{"compound": "trigonal Cu2AgSrSb2(10-10) surface", "space_group": "P-3m1, #164", "system": "7.6 Å film", "method": "SOGGA", "vacuum work function [eV]": 4.5}
{"compound": "rhombohedral Pd4HfSc3", "space_group": "R-3m, #166", "system": "zirconium-on-hafnium substitution, 1 in 4", "method": "OFR2", "remark": "doubtful: it includes the strain energy of another functional's geometry", "substitutional energy [eV]": 0.1}
{"compound": "Ca2Zn3Ga4Si", "space_group": "C222", "system": "Hg substituting for Ga (site 2 of 3), 1 in 12", "method": "OFR2", "electronic DOS in a window of about ±0.4 eV centered on the Fermi energy [states/eV per atom]": 0.265}
{"compound": "orthorhombic ZnBeSe2(010) surface", "space_group": "Pmc21, #26", "system": "6.6 Å film", "method": "r2SCAN+D3(BJ)", "ionisation energy [eV]": 6.0}
{"compound": "FePdNi", "space_group": "I4mm", "system": "(100) surface, 5.2 Å film", "method": "HSE06", "calculated band-gap energy [eV]": 0.0}
{"compound": "orthorhombic VAgCs2S4", "space_group": "Fddd, #70", "system": "titanium-on-vanadium substitution, 1 in 4", "method": "r2SCAN", "remark": "doubtful: it includes the strain energy of another functional's geometry", "substitutional energy [eV]": -0.2}
{"compound": "chalcopyrite AgAlSe2", "space_group": "I-42d", "method": "DD-r2SCANH", "calculated band-gap energy [eV]": 2.6, "lab value": "band gap 2.55 eV"}
{"compound": "trigonal Al4P3As(11-20) surface", "space_group": "P3m1, #156", "system": "3.9 Å film", "method": "GW (G₀W₀@PBEsol)", "calculated band-gap energy [eV]": 3.7}
{"compound": "monoclinic Nb2Zr3CN4", "space_group": "Cm, #8", "system": "neutral nitrogen vacancy defect (site 1 of 4), 30-atom cell", "method": "PBEsol", "electronic DOS in a window of about ±0.4 eV centered on the Fermi energy [states/eV per atom]": 0.356}
{"compound": "orthorhombic Ta2CN(110) surface", "space_group": "Cmc21, #36", "system": "12.4 Å film", "method": "r2SCAN", "surface energy [J/m²]": 2.9}
{"compound": "tetragonal CuAgMg4(100) surface", "space_group": "I422, #97", "system": "9.7 Å film", "method": "HSE06", "vacuum work function [eV]": 3.5}
{"compound": "Zr3Pd3Zn2Al", "space_group": "Amm2", "method": "r2SCAN+SOC", "electronic DOS in a window of about ±0.4 eV centered on the Fermi energy [states/eV per atom]": 0.610}
{"compound": "orthorhombic HgCd2S2Se", "space_group": "Cmc21, #36", "method": "SevenNet-l3i5 (machine-learned potential)", "volume per atom [Å³ per atom]": 28}
{"compound": "Bi2Sb2Ga2Te9", "system": "tin-on-antimony substitution in a sheet, 1 in 4", "method": "SCAN+rVV10", "vacuum work function [eV]": 5.0}
{"compound": "monoclinic Cd2Cs2SPo2", "space_group": "C2/m, #12", "method": "HSE06", "lattice parameter a [Å]": 15.04, "length of lattice vector b [Å]": 4.778, "length of lattice vector c [Å]": 9.212, "crystallographic density D_x [g/cm^3]": 5.546, "mean distance to the closest neighbouring atom [Å]": 2.905, "conventional unit cell angle β [°]": 121.7}
{"compound": "monoclinic Ga2FeY8(110) surface", "space_group": "C2/m, #12", "system": "4.8 Å film", "method": "MACE-MPA-0 (machine-learned potential)", "surface energy [J/m²]": 0.8}
{"compound": "cubic SnNiPdTi(110) surface", "space_group": "F-43m, #216", "system": "8.8 Å film", "method": "WC", "remark": "doubtful: it includes the strain energy of another functional's geometry", "surface energy [J/m²]": 1.6}
{"compound": "tetragonal TaZr4N4(001) surface", "space_group": "I4/m, #87", "system": "9.2 Å film", "method": "r2SCAN", "surface energy [J/m²]": 1.7}
{"compound": "C15 Cr2Zr", "system": "molybdenum-on-zirconium substitution, 1 in 8", "method": "PBEsol", "remark": "doubtful: the average over energy may be far from the value at the Fermi level itself, and can even change the other way", "electronic DOS in a window of about ±0.4 eV centered on the Fermi energy [states/eV per atom]": 0.810}
{"compound": "orthorhombic GaY2Te(001) surface", "space_group": "Cmcm, #63", "system": "10.3 Å film", "method": "HISS", "vacuum work function [eV]": 3.0}
{"compound": "SrMnF6", "space_group": "R-3m", "system": "(11-20) surface, 10.7 Å film", "method": "PBEsol+U", "magnetization M [μB/atom]": 0.4}
{"compound": "Ga2Ni2Sr", "system": "(001) slab, about 9 Å thick (on the ordered crystal's own axes)", "method": "HSE06", "vacuum work function [eV]": 3.4}
{"compound": "monoclinic NbVO4(001) surface", "space_group": "C2/m, #12", "system": "12.5 Å film", "method": "HISS", "remark": "doubtful: this k-mesh is coarse for a metal", "electron affinity (EA) [eV]": 2.9}
{"compound": "KZrSe2F", "space_group": "P21/m", "system": "(010) surface, 7.7 Å film", "method": "HSE06", "surface energy [J/m²]": 0.4}